KNaLiAsS4 (space group I-4) by GGA-PBEsol → calculated electronic band gap 1.94 eV
SnPb2CGe2 (space group #119), applied [001]–[110] shear of +3.6% by MACE-MPA-0 (machine-learned potential) → strain-induced change in total energy 2.824 meV per atom, τ 0.958 GPa
YPd2Si2 (space group #139) by GGA-PBEsol → E_f -1.02 eV per atom
Ba3B2Ti3O12 (space group #189) by r²SCAN → lattice parameter a 8.799 angstrom, c-axis lattice parameter 3.814 angstrom, theoretical density 4.995 g/cc, mean NN distance 1.807 angstrom; vs measured: a = 8.738, c = 3.942 Å (diffraction)
CaB2O4 (space group #66) by GGA-PBEsol (remark: without LO-TO splitting) → highest-frequency Γ mode without LO–TO splitting 1233 cm^-1
HfPdAgSi2 (space group #119) by PET-OMat-S (machine-learned potential) → lowest zone-center optical phonon frequency (negative if imaginary) 70.48 cm^-1
Ca3SSe2 (space group #164), at p = 2 GPa by HSE06 → calculated electronic band gap 2.98 eV
Ag2WS4 (space group #121), +3% axial strain in the [100] direction by DD-RSH-CAM → calculated electronic band gap 2.49 eV
BaPbF2Br2 (space group #99) by GGA-PBEsol → K0 48 GPa
HfZr4Ga (space group #123) by GGA-PBEsol → E_f -0.17 eV per atom
Ga2Al2As3Bi (space group #160) by GGA-PBEsol → E_f -0.22 eV per atom
NiCu3Ag2 (space group #164) by OFR2 → V/N 13.1 Å3/atom